First-principles data

PBE gives B_Ga in gallium arsenide (GaAs) (1 in 16) an energy of substitution of 1.5 eV. PBE gives rhombohedral lithium iridium rhenium oxide (Li2IrReO6) (R-3) (remark: doubtful: the gap is so narrow that the bands may be crossed or inverted) a calculated minimum vertical band gap of 0.435 eV. PBE gives a (010)-oriented surface of orthorhombic hafnium zirconium titanium nitride (HfZr2TiN2) (Amm2) (15.4 Å film) an electronic density of states near the Fermi level (within about 0.2 eV) of 0.748 states/eV per atom. PBE0@PBE predicts that monoclinic GeSi3O8 (C2) has a calculated largest energy gap near the Fermi level of 7.711 eV and a calculated gap between the highest occupied and lowest unoccupied levels of 7.711 eV. PBE gives the MnP-type ZrTe (100) surface (Pnma) (7.4 Å film) a work function Φ of 4.5 eV. PBEsol gives the L10 PtFe (101) surface (13.1 Å film) a work function Φ of 5.2 eV. PBEsol predicts that a (110)-oriented surface of cubic vanadium hafnium silicide (V2HfSi) (Fm-3m) (4.3 Å film) (remark: doubtful) has a work function Φ of 4.1 eV. PBEsol gives the monoclinic Ga2AlB3N6 (010) surface (Cm) (4.3 Å film) an E_vac − E_CBM of 4.4 eV. PBE predicts that the (0001) surface of KMo3Te3 (P63/m) (9.1 Å film) (remark: doubtful: it includes the strain energy of another functional's geometry) has a γ_surf of 0.8 J m⁻². r2SCAN+SOC gives Ru_Ta (site 2 of 2) in orthorhombic tantalum tungsten nitride (TaWN2) (Pmm2) (1 in 6) an electronic density of states near the Fermi level (within about 0.4 eV) of 0.334 states/eV per atom. PBE gives orthorhombic yttrium scandium indium nitride (Y2ScIn2N5) (Immm) an atomic volume of 13 Å^3/atom. PBEsol predicts that the AlMoB MAB phase (001) surface (Cmcm) (6.2 Å film) has a γ_surf of 3.0 J m⁻². PET-MAD-S 1.6+D3(BJ) (machine-learned potential) predicts that neutral Se_i in trigonal Al4SeS3 (P3m1) (32-atom cell, from the pure elements) has an E_f of -0.2 eV. r²SCAN predicts that the (10-10) surface of wurtzite AlN (P63mc) (13.5 Å film) has an E_vac − E_VBM of 5.8 eV. In experiments on AlN (P63mc), the ionisation energy is 9.5 eV (air-exposed epitaxial film, unchanged after sputter and anneal, synchrotron ARUPS). PBE gives neutral Ge_Al in tetragonal lanthanum aluminum germanide (LaAlGe) (I41md) (30-atom cell) an avg. 1NN radial relaxation around the defect (+ outward, − inward) of 0.069 Å and a maximum displacement of a host atom from its unrelaxed position of 0.082 Å. PBE+D3(BJ) gives trigonal cadmium zinc oxide (CdZn2O3) (P3m1) a calculated gap between the highest occupied and lowest unoccupied levels of 0.075 eV. SevenNet-0 (machine-learned potential) gives rhombohedral BiNaSeTe (R3m) an elastic constant C44 of 12.12 GPa, an isotropic Poisson ratio (VRH) of 0.311, a polycrystalline longitudinal elastic wave velocity vl of 2.789 km s⁻¹, a shear sound speed (polycrystalline) of 1.460 km s⁻¹ and a Debye temperature from elastic wave velocities of 155.5 K. LDA gives a slab model of the (110) surface of scandium aluminum nitride (ScAlN2) (about 8 Å thick ({100} on the underlying cubic axes), with Ga for the outermost Sc) an E_vac − E_CBM of 4.0 eV. PBEsol gives Zr4Al2CO (P-3m1) an a of 3.247 Å and a cell length c of 14.38 Å. PBE gives monoclinic ZrGe2Si3N8 (Pm) an average nearest-neighbor distance around Ge (CN = 4) of 1.865 Å and an average nearest-neighbor distance around Zr (CN = 4) of 2.012 Å. PBE gives a (001)-oriented surface of tetragonal lanthanum niobium oxide (LaNbO4) (I41/a) (8.8 Å film) a calculated minimum vertical band gap of 3.982 eV. When bulk LaNbO4 (monoclinic fergusonite, C2/c) is measured, the band gap is 4.35 eV (powder, UV-vis diffuse reflectance). r²SCAN predicts that the (10-10) surface of wurtzite InN (P63mc) (6.2 Å film) has an avg. NN distance rNN of 2.072 Å, a vertical distance between the film's topmost and bottommost nuclei of 4.125 Å and a minimum distance between any two atoms of 2.049 Å. PBE+D3(BJ) predicts that neutral V_S in a sheet of gallium sulfide (GaS) (36-atom cell, Ga-rich) (remark: doubtful: it includes the strain energy of another functional's geometry) has an E_f of 1.7 eV. r2SCAN+rVV10 predicts that a freestanding sheet of monoclinic SnZrS2Se2 (Cm) (1 layer) (remark: doubtful) has a work function Φ of 6.3 eV. PBE gives a sheet of Ta2SeS3 a work function Φ of 5.8 eV. PBE gives neutral Li_Zn in monoclinic Zn2Li3SbO6 (C2/m) (36-atom cell) (remark: doubtful: the moment doesn't fit the electron count, so bands are partly filled on this k-mesh) a total magnetic moment per cell of 0.846 μ_B and a max. atomic spin moment ms of 0.044 μ_B. PBE predicts that Mg_Al (site 2 of 4) in triclinic indium aluminum antimonide (InAl2Sb3) (P1) (1 in 8) has an energy of substitution of 0.2 eV. MACE-MPA-0 (machine-learned potential) predicts that P_Te in trigonal Cd2SeTe (P3m1) (1 in 9) has an energy of substitution of 0.9 eV. PBE predicts that a freestanding sheet of hexagonal NbOSe (P63mc) (2 layers) has an electronic density of states near the Fermi level (within about 0.2 eV) of 1.217 states/eV per atom. PBEsol predicts that a (11-20)-oriented surface of rhombohedral cadmium zinc selenide (CdZnSe2) (R3m) (4.1 Å film) has an E_vac − E_VBM of 5.8 eV. PET-OMAD-S (machine-learned potential) gives the hexagonal Pd-Zn compound Pd3Zn (0001) surface (P63/mmc) (9.0 Å film) a γ_surf of 1.4 J m⁻². PBE predicts that neutral V_N in rhombohedral GaInNAs (R3m) (28-atom cell, from the pure elements) has an E_f of 0.9 eV.